First-principles data

HSE gives orthorhombic BaCaCuZn4Ge3 [Pmm2] (1 + 1 superlattice) a calculated band gap of 0.00 eV.
r2SCAN+rVV10 gives L12 TiCo3 [Pm-3m] (remark: doubtful) a volume of 11.4 Å³ per atom. When it is measured, the volume is 11.80 Å³/atom (diffraction).
PET-MAD-S 1.6 (machine-learned potential) gives hexagonal Sr2AgPdAu8 [P-6m2] (2 + 2 superlattice) an energy of formation of -0.47 eV per atom.
WC gives Fe3Al [Fm-3m] an energy of formation of -0.20 eV per atom. Measurements on Fe3Al (Fm-3m) find a formation enthalpy of -78 kJ/mol, or -0.202 eV/atom (assessed experimental data).
HSE predicts that orthorhombic Sc6Ru4FeCo [Pmma] (2 + 2 superlattice) (remark: doubtful: it includes the strain energy of another functional's geometry) has an energy of formation of -0.56 eV per atom.
HSE gives orthorhombic Ti2Pd2SiGe [Pmn2_1] an energy of formation of -0.90 eV per atom.
r2SCAN+D4 predicts that a two-dimensional (2D) nanosheet of Sb2SSe2 (two layers, parallel, Se over S) has an electron affinity of 4.84 eV.
r2SCAN+D4 gives a two-dimensional (2D) nanosheet of In2O (two layers, turned 180°, In over In) a work function of 4.23 eV.